{"compound": "MnFeSi2", "space_group": "P21", "system": "(100) surface, 4.4 Å film", "method": "PBEsol", "average DOS within approximately ±0.2 eV of the Fermi level [states/eV per atom]": 0.914, "electron spin polarization in an energy window around EF [%]": -42.26, "maximum spin magnetic moment on a single atom [Bohr magnetons]": 2.607}
{"compound": "Ag4Pt5Ti3", "space_group": "Cm", "method": "PET-OMat-S (machine-learned potential)", "bulk modulus B0 [GPa]": 111}
{"compound": "LiFeHfTiO6", "space_group": "R3", "method": "MACE-MPA-0 (machine-learned potential)", "bulk modulus B0 [GPa]": 119}
{"compound": "Mg2GeO4", "space_group": "I4_1/amd", "system": "nickel at the magnesium position (Ni(Mg)), 1-in-8 replacement", "method": "BLYP", "total spin moment per cell [Bohr magnetons]": 2, "maximum spin magnetic moment on a single atom [Bohr magnetons]": 1.520}
{"compound": "MnRb2Cl5Br", "space_group": "I4mm", "system": "neutral chlorine antisite on the bromine site (Cl(Br)), 36 atoms per supercell", "method": "vdW-DF2", "total spin moment per cell [Bohr magnetons]": 12, "maximum spin magnetic moment on a single atom [Bohr magnetons]": 2.953}
{"compound": "SrSiH6", "space_group": "R-3m", "method": "HSE06", "calculated bandgap energy [eV]": 2.9}
{"compound": "NaTiS2", "system": "(11-20) film, about 10 Å thick, with Ag for the outermost Na", "method": "HSE06", "calculated bandgap energy [eV]": 0.0}
{"compound": "Al4Ni2HfY", "space_group": "Amm2", "method": "PBEsol", "average DOS within approximately ±0.2 eV of the Fermi level [states/eV per atom]": 0.290, "G_VRH [GPa]": 75.85, "Hill Young's modulus EH [GPa]": 188.2, "ν_VRH": 0.241, "polycrystalline P-wave velocity [km s⁻¹]": 5.918, "speed of sound (shear waves, polycrystal) [km s⁻¹]": 3.458}
{"compound": "FeSb2O6", "space_group": "P42/mnm", "method": "HSE06", "average DOS within approximately ±0.4 eV of the Fermi level [states/eV per atom]": 0.089, "electron spin polarization in an energy window around EF [%]": -94.88, "maximum spin magnetic moment on a single atom [Bohr magnetons]": 3.600}
{"compound": "Ni8PtCo2", "space_group": "C2/m", "system": "(001) slab, t_film = 10.7 Å", "method": "r2SCAN", "average DOS within approximately ±0.2 eV of the Fermi level [states/eV per atom]": 1.014, "electron spin polarization in an energy window around EF [%]": -69.04, "maximum spin magnetic moment on a single atom [Bohr magnetons]": 2.132}
{"compound": "K3TiNb2O9", "space_group": "P-3m1", "system": "neutral Nb-on-K antisite (site 2 of 2), 30-atom cell", "method": "r2SCAN", "mean radial shift ⟨Δr⟩ of the defect's first neighbours (negative if inward) [Å]": -0.027, "maximum change in position of a host atom [Å]": 0.291}
{"compound": "AlMo", "space_group": "Fd-3m", "system": "(001) slab, t_film = 9.3 Å", "method": "HSE06", "remark": "doubtful: it includes the strain energy of another functional's geometry", "surface formation energy [J m-2]": 2.5}
{"compound": "In3Ca2", "space_group": "Fdd2", "system": "(100) slab, t_film = 5.4 Å", "method": "r2SCAN+rVV10+SOC", "remark": "doubtful: it includes the strain energy of another functional's geometry", "surface formation energy [J m-2]": 0.8}
{"compound": "ordered Al0.5Ga1.5Ge2O7", "space_group": "P1", "method": "TPSS", "CBM effective mass [mₑ]": 0.32}
{"compound": "HgCd2S2Se", "space_group": "Cmc2_1", "system": "gallium at the mercury position (Ga(Hg)), 1-in-6 replacement", "method": "HSE06", "calculated largest eigenvalue gap in the neighborhood of the Fermi level [eV]": 1.301, "calculated energy separation between the highest filled and lowest empty states [eV]": 0.000}
{"compound": "Sc3Mg5", "space_group": "Cmmm", "system": "niobium at the scandium position (Nb(Sc)) (14-fold site), 1-in-12 replacement", "method": "PBEsol+DMFT", "highest long-lived on-site d-electron moment in the paramagnetic (PM) phase [Bohr magnetons]": 0.463, "max. d-shell μ_inst [Bohr magnetons]": 2.017}
{"compound": "smirnite (Bi2TeO5)", "system": "zirconium at the bismuth position (Zr(Bi)) (3-fold site), 1-in-8 replacement", "method": "HSE06+D3(BJ)", "calculated largest eigenvalue gap in the neighborhood of the Fermi level [eV]": 2.815, "calculated energy separation between the highest filled and lowest empty states [eV]": 0.000, "experimental value": "undoped Bi2TeO5 (Aem2): band gap = 3.21 eV"}
{"compound": "ScSb3S6", "space_group": "P2_1/m", "system": "chlorine at the sulfur position (Cl(S)) (site 4 of 6), 1-in-24 replacement", "method": "r2SCAN+D3(BJ)", "substitution energy E_sub [eV]": 0.2}
{"compound": "Al2Ag5", "space_group": "R-3m", "system": "(10-11) slab, t_film = 10.0 Å", "method": "r2SCAN", "calculated bandgap energy [eV]": 0.0}
{"compound": "ordered Hf0.25Zr0.75P", "space_group": "Pm-3m", "system": "arsenic at the phosphorus position (As(P)) (next to 2 Hf and 4 Zr), 1-in-16 replacement", "method": "HISS", "average DOS within approximately ±0.4 eV of the Fermi level [states/eV per atom]": 0.344}
{"compound": "AuPdTi6", "space_group": "Pm-3", "system": "copper at the palladium position (Cu(Pd)), 1-in-4 replacement", "method": "PBEsol", "average DOS within approximately ±0.4 eV of the Fermi level [states/eV per atom]": 1.186}
{"compound": "Ni3Co2As2", "space_group": "Ibam", "method": "r2SCAN", "average DOS within approximately ±0.4 eV of the Fermi level [states/eV per atom]": 0.824}
{"compound": "In2AgAu2", "space_group": "Pmmn", "system": "(010) slab, t_film = 9.3 Å", "method": "PBEsol", "surface formation energy [J m-2]": 0.8}
{"compound": "Ag7Au2", "space_group": "P-31m", "method": "LDA", "remark": "doubtful: it includes the strain energy of another functional's geometry", "enthalpy of formation [eV per atom]": 0.0}